[rSCAN] trigonal In4Al2Sb3As3 [P3m1]: computed E_gap = 0.0 eV
[PET-OMat-S (machine-learned potential)] alpha-IrSn4: softest optical mode frequency at q = 0 (negative if unstable) = 56.30 cm^-1
[TASK] cubic ThRhP [F-43m]: hole conductivity effective mass (directional harmonic mean) = 0.240 m₀
[vdW-DF-cx] monoclinic H4FeO2Cl2 [C2/m], ε_[001] = -1.5%, uniaxial: largest single-site spin moment (m_max) = 3.518 μ_B, uniaxial stress (+ tensile, − compressive) = -0.604 GPa
[DFT (PBEsol)] Ta5Al3 [I4/mcm], on the lattice of Ta5Ga3 (remark: doubtful: the average over energy may be far from the value at the Fermi level itself, and can even change the other way): density of states within about 0.4 eV of the Fermi energy = 0.663 states/eV per atom
[HSE06 hybrid DFT] orthorhombic PbSn2HgSe4 [Cmmm]: computed E_gap = 0.0 eV
[r2SCAN meta-GGA] tetragonal Al3NbMo4 [P4/mmm]: density of states within about 0.2 eV of the Fermi energy = 0.559 states/eV per atom
[SevenNet-0 (machine-learned potential)] cubic Be3HgS4 [P-43m]: volume per atom = 17 Å^3/atom
[DFT-LDA] tetragonal WCo3 [P4/mmm]: density of states within about 0.2 eV of the Fermi energy = 1.105 states/eV per atom, spin polarization near the Fermi level = -34.37 %, largest single-site spin moment (m_max) = 1.594 μ_B
[DFT (PBEsol)] cubic Ag4TeO4S [P213], pressure: 10 GPa: computed smallest valence-to-conduction band gap at the same k-point = 1.325 eV
[MS1] orthorhombic NiCN2 [Cmcm]: volume per atom = 10 Å^3/atom [experiment: NiCN2 (P63/mmc): volume 9.98 Å³/atom (293 K, diffraction)]
[r2SCAN0] tetragonal RbCdCl2Br [P4/mmm], ε_[001] = -1%, uniaxial: computed smallest valence-to-conduction band gap at the same k-point = 4.500 eV, elastic strain energy = 0.644 meV atom⁻¹, uniaxial stress (+ tensile, − compressive) = -0.545 GPa
[DFT (PBEsol)] orthorhombic Mn3AlB4 [Pmmm], ε_biax = -2% in the (001) plane: distance from boron to the furthest atom in its first coordination sphere = 1.741 Å, ε⊥ (normal to the (001) plane) = 1.548 %
[DFT (PBEsol)] orthorhombic Sr2Ni3O5 [Immm]: computed E_gap = 0.0 eV
[DFT (PBEsol)] monoclinic Ta5Ag3 [C2/m], cell parameters taken from Mo5Ag3: computed E_gap = 0.0 eV
[HSE06 hybrid DFT] monoclinic YSi2 [C2/m]: enthalpy of formation = -0.6 eV atom⁻¹
[TM] monoclinic NiAg5In4 [C2/m]: volume per atom = 20 Å^3/atom
[PBEsol+DMFT] trigonal W2MoS2Se2Te2 [P3m1]: highest long-lived on-site d-electron moment in the paramagnetic (PM) phase = 0.000 μ_B, maximum instantaneous local moment of a d shell = 1.760 μ_B, m*/m_band = 1.012
[PET-OMat-S (machine-learned potential)] monoclinic Ta2Ru [C2/m], ε_[100] = -2.4%, uniaxial: volume per atom = 17 Å^3/atom
[rev-vdW-DF2] ZrSe2O6 [P-3m1], -1.5% biaxial strain in the (0001) plane: volume per atom = 16 Å^3/atom
[DFT (PBEsol)] monoclinic AuBiO2 [C2/m] (remark: doubtful): hole conductivity effective mass (directional harmonic mean) = 1.440 m₀
[SCAN0] Cu2C2N2TeSe [P3m1]: computed E_gap = 3.0 eV
[DFT (PBEsol)] CaInSn4 [Immm]: R(589 nm) = 77.89 %, refractive index n (λ = 589 nm) = 1.959, imaginary refractive index (589 nm) = 5.166, refractive index n (λ = 193 nm) = 0.416, imaginary refractive index (193 nm) = 2.047
[DFT (PBEsol)] Y2Se3 [P-3m1], +0.75% shear strain between [1-100] and [0001]: hole conductivity effective mass (directional harmonic mean) = 0.258 m₀, median of the optical transition energies = 4.259 eV, elastic strain energy = 0.172 meV atom⁻¹, τ = 0.285 GPa